Calculated properties

r²SCAN+rVV10 gives CsYZnSe3 (Cmcm) a lowest optical vibration at Γ of 39 cm⁻¹ and a highest vibration at Γ, with the longitudinal shift of 249 cm⁻¹. r²SCAN+rVV10 predicts that beta-Ga2Se3 (Cc) has a calculated Kane energy of the transition across the least direct gap of 2.77 eV and a calculated height of the onset of absorption above the band gap of 0.23 eV. HSE gives Tl₂TiCl₆ (Fm3̄m) a calculated band gap of 3.00 eV. r²SCAN+rVV10 gives InPS₄ (Pc) a volume of 23.9 Å³/atom. Experimentally, InPS4 (I-4) has a volume of 23.87 Å³/atom (diffraction). HSE predicts that KScS₂ (R3̄m) has a calculated least direct gap of 3.71 eV. r²SCAN, from the optical spectrum predicts that SrMg₂Cd (Cmcm) has a plasma energy of the free electrons of 4.23 eV. an independent-particle absorption spectrum (r²SCAN, shifted to HSE06's gap) gives Sr₃Al₂O₆ (tristrontium aluminate) (I4/mmm) a birefringence at 589 nm of 0.026, a refractive index at 589 nm of 1.82 and a calculated height of the onset of absorption above the band gap of 0.98 eV. Measurements on Sr3Al2O6 (phase not stated) find a refractive index of 1.728 (at 589 nm). r²SCAN+rVV10 gives MgZr₂CF₄ (R3̄m) a least plasma energy over polarisations of 0.00 eV, a share of sunlight that a flat surface absorbs of 45 %, a plasmonic quality −ε1/ε2 at 1550 nm of 2.35, a reflectance at 1550 nm of 67 % and a contrast of the reflectance between polarisations at 1550 nm of 71 points. r²SCAN predicts that Sn₃O₂F₂ (P4̄2₁c) has a calculated Kane energy of the transition across the least direct gap of 0.13 eV. r²SCAN+rVV10 gives Y₃MgN (Imma) a formation energy of -0.86 eV/atom. r²SCAN+rVV10 predicts that ThReCN2 (P4/mmm) has a magnetic moment of 0.00 μB/atom. HSE predicts that ZrSnSe₄ (Cmc2₁) has a calculated band gap of 1.03 eV.